Calculated properties

Ca2TiO4 [P4122] by r²SCANh -> calculated least direct gap 4.64 eV, density 3.39 g/cm³, energy above competing phases 59 meV/atom
LaLuO3 [Pnma] by r²SCANh -> calculated least direct gap 5.92 eV, calculated band gap with spin-orbit coupling 5.83 eV, density 8.23 g/cm³, energy above competing phases -12 meV/atom; vs measured: optical gap = 5.6 eV (perovskite), optical gap = 5.6 eV (at an unstated temperature, on a single crystal)
MgAl2O4 spinel by HSE06 -> calculated least direct gap 7.22 eV
Li2(OH)I [Pnma, #62] by HSE06 -> calculated least direct gap 5.57 eV
Zn2GaO2N [Cmc21, #36] by r²SCANh -> calculated least direct gap 2.40 eV, density 5.87 g/cm³, energy above competing phases 19 meV/atom
TlBiP2Se6 [P21/c, #14] by HSE06 -> calculated least direct gap 1.87 eV; vs measured: band gap = 1.27 eV (powder, 295 K, diffuse reflectance)
Ga2AlN3 [Imm2] by HSE06 -> calculated least direct gap 3.83 eV; vs measured: Ga2AlN3 (alloy, P63mc): band gap = 4.09 eV (film, photoluminescence peak)
α-BiTaO4 by HSE06 -> calculated least direct gap 4.57 eV, density 9.04 g/cm³, energy above competing phases -34 meV/atom; vs measured: BiTaO4 (phase not stated): density = 9.149 g/cm³ (from XRD lattice parameters); BiTaO4 (P-1): band gap = 3.06 eV (powder, UV-vis diffuse reflectance)
Bi2TeO6 [P21/c] by r²SCANh -> calculated least direct gap 3.12 eV, calculated band gap with spin-orbit coupling 3.02 eV, density 9.01 g/cm³
CdBe2Se3 [Cmc21, #36] by HSE06 -> calculated least direct gap 3.43 eV
ordered Sb2Te1.5Se1.5 [Cm, #8] by HSE06+D3 -> calculated least direct gap 0.19 eV, density 6.59 g/cm³, energy above competing phases 5 meV/atom
ilmenite MgSnO3 by PBE0 -> calculated least direct gap 5.55 eV, density 5.64 g/cm³, energy above competing phases 15 meV/atom